Rb₂NaAsBr₆ (Fm3̄m, No. 225) was studied in r²SCAN+rVV10, where its volume equals 32.3 Å³/atom.
LiCu₂AsSe₄ (I4̄, No. 82) was studied in r²SCAN+rVV10, where its volume equals 21.6 Å³/atom.
In the lab, La2O2S (P-3m1) shows a volume of 19.70 Å³/atom (diffraction). hexagonal lanthanum oxysulphide was studied in PBE, where its volume equals 19.9 Å³/atom.
Be2(BO3)(HF2) (C2) was studied in HSE06, where its net moment equals 0.00 μB/atom.